Simulation summary

When the (11-20) rhombohedral RhCo surface in R-3m, #166 (slab thickness = 6.5 Å) is calculated with DFT (PBE) (remark: doubtful: it includes the strain energy of another functional's geometry), the surface energy is 2.44 J/m2.

When a free-standing 2D crystal of rhombohedral B2CSe in R3m, #160 (layer count 1) is calculated with DFT-LDA (remark: doubtful), the electron affinity is 4.04 eV.

We ran DFT (PBE) on the (100) rutile germania surface in P42/mnm, #136 (slab thickness = 11.2 Å) and found that its electron affinity is 6.50 eV.

We ran r²SCAN+D3(BJ) on a free-standing 2D crystal of rhombohedral SbAsI6 in R3, #146 (2-layer slab) and found that its cleavage energy is 0.20 J/m2.

We ran PET-OMAD-S (machine-learned potential) on the (100) tetragonal ordered PbS0.5Se0.5 surface in P4/nmm, #129 (slab thickness = 6.4 Å) and found that its surface energy is 0.55 J/m2.

We ran rev-vdW-DF2 on a free-standing 2D crystal of rhombohedral MnBi2S4 in R-3m, #166 (2-layer slab) and found that its cleavage energy is 0.29 J/m2.

When a free-standing 2D crystal of monoclinic InTeI in P21/c, #14 (2-layer slab) is calculated with PBE+rVV10L, the electron affinity is 4.21 eV.

We ran HSE06@PBE on the (001) surface of BaMoS4 in I41/a (4.1 Å film) and found that its theoretical band gap is 2.78 eV.

We ran DFT-LDA on cubic lithium metal in Fm-3m, #225 and found that its volume is 18.7 Å³/atom. In experiments on it, the volume is 21.35 Å³/atom (diffraction).

When cubic perovskite cesium cadmium bromide is calculated with PBE+D3(BJ), the mean electron mass is 0.15 m_e.

We ran DFT-LDA on Ba_K in perovskite potassium nickel trifluoride (dopant: Ba, 25%) (remark: doubtful: the cells may be in different spin or electronic states, so their differences needn't come from the stated change) and found that its theoretical widest gap near the Fermi level is 0.829 eV and its theoretical gap between filled and empty levels is 0.000 eV. As measured, undoped KNiF3 (cubic perovskite, Pm-3m) has a band gap of 6.2 eV (approximate value).

We ran PET-OMat-S (machine-learned potential) on monoclinic Na3Pb2 in C2/m, #12 and found that its volume is 31.6 Å³/atom.

We ran PBEsol+D3 on orthorhombic CdHgSb2S4Cl2 in Pmn21, #31 and found that its theoretical band gap is 1.31 eV.

When CuAu-ordered silver indium selenide is calculated with MACE-MPA-0 (machine-learned potential), the bulk modulus is 41 GPa. As measured, AgInSe2 (chalcopyrite, I-42d) has a bulk modulus of 42 GPa.

We ran PET-OMat-S (machine-learned potential) on neutral V_In in tetragonal Pd5InAs in P4/mmm, #123 (supercell size: 28 atoms, reference: pure elements) and found that its defect formation energy is 3.05 eV.

When the (110) surface of Rb4HCl3 in P4/mmm (9.7 Å film) is calculated with HSE06@PBE, the theoretical band gap is 3.79 eV.